| Crystal | Space group | System | Theory | Remark | Result | measured |
|---|---|---|---|---|---|---|
| K2HfH6 | P-62m, no. 189 | - | WC | - | calculated VBM–CBM gap 3.7 eV | - |
| TaCu2In | Fm-3m | +1% biaxial strain in the (110) plane | HSE06 hybrid DFT | - | wavenumber of the lowest-lying optical phonon at the Brillouin zone centre (negative if imaginary) 133.8 cm⁻¹ | - |
| zinc-blende SiGe | F-43m | at 6 GPa | WC | - | cell volume per atom 20 Å^3/atom | - |
| CdP2 | Pna2_1, no. 33 | -2.4% biaxial strain in the (001) plane | HSE06 hybrid DFT | - | distance from phosphorus to the furthest atom in its first coordination sphere 2.201 angstrom; strain along the (001) plane normal 2.314 % | - |
| Si3C | C2/m | -0.75% biaxial strain in the (001) plane | HSE06 hybrid DFT | - | cell volume per atom 15 Å^3/atom | - |
| TaRuNiZn | F-43m, no. 216 | - | DFT (PBEsol) | - | wavenumber of the lowest-lying optical phonon at the Brillouin zone centre (negative if imaginary) 170.3 cm⁻¹ | - |
| CsIF6 | R-3 | +1% biaxial strain in the (10-10) plane | vdW-DF3-opt2 | - | cell volume per atom 19 Å^3/atom | - |
| Ba4O3 | P-43m, no. 215 | - | r2SCAN+D3(BJ) | - | formation enthalpy -2.3 eV per atom | - |
| SrCuNiP2 | I-4m2, no. 119 | - | rMS-RPBEl | - | cell volume per atom 16 Å^3/atom | - |
| TaB2 | Pmmn | - | DFT (PBEsol) | - | formation enthalpy -0.3 eV per atom | TaB2 (P6/mmm): formation enthalpy -50.2 kcal/mol |
| TiHfGa6 | P4/mmm, no. 123 | - | SOGGA | - | cell volume per atom 16 Å^3/atom | - |
| VMoSi4 | C2/m | - | r2SCAN meta-GGA | - | volumetric mass density 5.531 g/cm^3; mean distance to the closest neighbouring atom 2.560 angstrom; a-axis lattice constant 8.402 angstrom; b-axis length 3.168 angstrom; lattice parameter c 6.310 angstrom; conventional unit cell angle β 112.0 degrees | - |
| BaNi2Sn2O7 | I4/mmm, no. 139 | - | DFT (PBEsol) | not the ground state | isotropic aggregate VS 3.340 km/s; θD from the mean sound velocity 483.3 K | - |
| Cd5ZnTe2S2Se2 | Cm | - | HSE06 hybrid DFT | - | cell volume per atom 29 Å^3/atom | - |
| V4GeSn3 | P-43m | - | AM05 | not the ground state; doubtful: it includes the strain energy of another functional's geometry | formation enthalpy 1.4 eV per atom | - |
| CsAlSeS | Ama2 | - | DFT (PBEsol) | - | total (electronic + ionic) dielectric constant 8 | - |
| K2Cd2SPo2 | C2/m, no. 12 | - | r2SCAN meta-GGA | - | calculated VBM–CBM gap 1.3 eV | - |
| Ga4PAs3 | I-42m, no. 121 | - | PET-OMAD-S (machine-learned potential) | - | elastic stiffness coefficient c44 50.47 GPa; Poisson's ratio (Hill) 0.258; HV (empirical estimate) 5.843 GPa; longitudinal sound velocity vl (polycrystalline) 4.852 km/s; isotropic aggregate VS 2.770 km/s; θD from the mean sound velocity 327.1 K | - |
| SC16 GaAs | Pa-3 | - | PET-MAD-S 1.6+D3(BJ) (machine-learned potential) | - | cell volume per atom 21 Å^3/atom | GaAs (F-43m): volume 22.59 Å³/atom (diffraction) |
| CsAlS2 | C2/c, no. 15 | +0.8% uniaxial strain along [010] | DFT (PBEsol) | - | wavenumber of the lowest-lying optical phonon at the Brillouin zone centre (negative if imaginary) 36.31 cm⁻¹; direction-averaged optical dielectric constant 3.608; directionally averaged long-wavelength refractive index 1.899 | - |
| Pb6Se3TeS2 | C2/m | - | WC | doubtful: it includes the strain energy of another functional's geometry | formation enthalpy -0.5 eV per atom | - |
| AgHS | Aem2, no. 39 | -0.75% biaxial strain in the (100) plane | PET-OMat-S+D3(BJ) (machine-learned potential) | without LO-TO splitting | highest Γ-point phonon frequency 2362 cm⁻¹ | - |
| TaPt | Pmma, no. 51 | +2% uniaxial strain along [001] | DFT (PBEsol) | - | wavenumber of the lowest-lying optical phonon at the Brillouin zone centre (negative if imaginary) 65.64 cm⁻¹ | - |
| CsRbV2N4 | F-43m | -1% uniaxial strain along [110] | AM05 | - | strain energy 0.663 meV atom⁻¹; uniaxial stress (tension positive) -1.123 GPa | - |